Computed values

We ran DFT-HSE06 on a randomly mixed alloy of (Bi$_x$La$_{1-x}$)$_2$O$_2$Te (x = 0.25) (No. 139) and found that its calculated band gap with spin-orbit coupling is 1.76 eV.

When NdPdSn (Pnma) is calculated with DFT-r2SCAN (remark: 4f levels left out), the calculated band gap with spin-orbit coupling is 0.00 eV.

When a random alloy of Cu0.125Ag0.875AlSe2 (I-42d) is calculated with DFT-HSE06, the calculated band gap with spin-orbit coupling is 2.21 eV and the calculated gap bowing is 0.59 eV.

When In$_2$Ta$_3$Se$_6$ (No. 187) is calculated with r2SCAN+rVV10, the calculated band gap with spin-orbit coupling is 0.00 eV.

When a random alloy of Mo0.889W0.111Se2 (P63/mmc) is calculated with DFT-HSE06, the calculated band gap with spin-orbit coupling is 1.39 eV, the calculated least direct gap is 1.83 eV and the calculated gap bowing is 0.01 eV.

When a randomly mixed alloy of AlAs$_{1-x}$N$_x$ (x = 0.031) (No. 216) is calculated with DFT-HSE06, the calculated band gap with spin-orbit coupling is 1.93 eV, the calculated gap bowing is 5.11 eV and the bowing with spin-orbit coupling is 5.03 eV.

When a random alloy of ZnGe0.625Si0.375P2 (I-42d) is calculated with DFT-HSE06, the calculated band gap with spin-orbit coupling is 1.93 eV, the calculated least direct gap is 2.00 eV and the calculated gap bowing is 0.08 eV.

Measurements on InAs0.50Sb0.50 (alloy, zinc blende, F-43m) find a band gap of 0.11 eV (film, 5 K, magneto-infrared transmission). When CuPt-ordered In$_2$SbAs is calculated with r2SCAN+rVV10, the calculated band gap with spin-orbit coupling is 0.00 eV.